First-principles data

formula; symmetry; case; theory; calculated band gap Eg [eV]; experiment
Nb2Mn; I4/mcm; -; r2SCAN+SOC; 0.0; -
ScNaO₂; I4̄2d; -; DFT-HSE06; 5.4; -
Co4ZrTaSi4; Cmmm; +1.6% biaxial strain in the (001) plane, other dimensions held; DFT-r2SCAN; 0.0; -
ordered Sc₀.₇₅In₀.₂₅N; Pm3̄m; -; DFT-PBEsol; 0.3; -
HfZrS4; C2/m; -3% uniaxial strain along [010]; HSE06+D3(BJ); 1.4; -
ordered ZnSe₀.₆Te₀.₄; R3m; -; DFT-HSE06; 1.5; -
PdLaSi; P6̄m2; uniaxial strain ∥ [11̄00]: +2.4%, transverse dimensions constant; DFT-HSE06; 0.0; -
Hf2CN; P4/nmm; -; DFT (LDA); 0.0; -
Ca3AuN; Pm-3m; -; HSE03+SOC; 0.0; -
ZrTe₂Se; P2₁/m; -; HSE06+D3(BJ); 0.0; -
ordered Mo₀.₂₅W₀.₇₅; P2/m; in the unit cell of TiW₃; DFT-HSE06; 0.0; -
ordered Mg₀.₆Zn₀.₄S; R3m; in the unit cell of Cd₃Zn₂S₅; DFT-PBEsol; 2.2; -
alpha-Zr₂N₂S; -; -; M06-2X; 4.0; Zr2N2S (P63/mmc): optical gap 2.9 eV (film, nanostructure, 99 nm, ellipsometry)
tantalum pentoxide (Ta₂O₅); Pmmn; -; DSH; 4.7; Ta2O5 (phase not stated): band gap 3.9 eV
LaLu2NO2; P-3m1; -; DFT-PBEsol; 0.0; -
Rb6Au4BrCl; I4/mmm; -; evGW@r2SCAN; 2.5; -
Sn3S2I2; C2/m; -; rVV10; 0.7; -
MgTe; F-43m; -; DFT-HSE06; 3.3; band gap 3.6 eV
Zn₂Hg₂BeSe₅; I4̄m2; uniaxially strained by -1.2% along [100]; DFT-PBEsol; 0.3; -
MoTa2W3; P-3m1; -; r2SCAN+SOC; 0.0; -
AuScO₂; P6₃/mmc; -; DFT-HSE06; 3.0; -
silver aluminum sulfide (AgAlS₂); P3m1; -; HSE12; 3.2; AgAlS2 (chalcopyrite, I-42d): band gap 3.13 eV
Li₂NaSb; Amm2; -; CAM-B3LYP; 3.3; -
GaInCdSe₂Te₂; C2; -; r2SCAN+D4; 1.4; -